Computed values

Task: estimate the HSE06 result for GeNb₃C₃Sn (Pmm2) (ε_biax = +0.5% in the (001) plane).
Answer: electronic DOS in a window of about ±0.2 eV centered on the Fermi energy 0.372 states/eV per atom

Q: What does HSE12s give for scheelite-type lutetium orthovanadate?
A: The calculated Eg is 4.46 eV.
When LuVO4 (I41/amd) is measured, the band gap is 3.79 eV (normal-incidence reflectance maximum).

Task: estimate the AM05 result for Mo₄Ta (I4/m) (ε_biax = +3.6% in the (001) plane).
Answer: electronic DOS in a window of about ±0.2 eV centered on the Fermi energy 0.534 states/eV per atom, elastic strain energy 61.37 meV per atom and average in-plane stress (tensile positive) 16.42 GPa

Q: What does PBEsol give for Y2AuZnSi2 (P-6m2)?
A: The density ρ is 6.972 g/cm3, the mean nearest-neighbour distance is 2.633 angstrom, the cell parameter a is 4.156 angstrom, the length of lattice vector c is 7.902 angstrom and the mean distance between the yttrium site and the 12 closest atoms is 3.108 angstrom.

Task: estimate the r2SCAN result for SnGe₃Si₆ (R3m) (ε_biax = +2.4% in the (0001) plane).
Answer: calculated Eg 0.21 eV

Q: What does PBEsol give for AlMg₂CuS₄ (I-42m)?
A: The Debye temperature derived from elastic moduli is 361.2 K.

Q: What does HSE06 give for IrY₂Si (Amm2)?
A: The electronic DOS in a window of about ±0.2 eV centered on the Fermi energy is 0.486 states/eV per atom and the average electron speed at the Fermi level is 3.843 10⁵ m/s.

Task: estimate the LDA result for strontium selenogallate (SrGa₂Se₄) (I422).
Answer: hole effective mass (harmonic mean over directions) 0.681 m_0

Task: estimate the LDA result for RbCO₃ (R-3c) (remark: doubtful: it relaxed to a cell whose proportions differ from the given one's by over 8%).
Answer: lowest optical phonon frequency at Γ (imaginary shown as negative) -33.41 cm^-1

Task: estimate the GFN1-xTB (tight binding) result for MoZrS₄ (Pmmn) (+1.2% uniaxial deformation along [100]) (remark: doubtful: it relaxed to a cell whose proportions differ from the given one's by over 8%).
Answer: lowest optical phonon frequency at Γ (imaginary shown as negative) 24.94 cm^-1

Q: What does HSE06 give for RuMo₂Ti (I4/mmm)?
A: The calculated Eg is 0.00 eV.

Q: What does HSE06 give for In₂Cu₃Au (Amm2)?
A: The heat of formation is -0.08 eV atom⁻¹.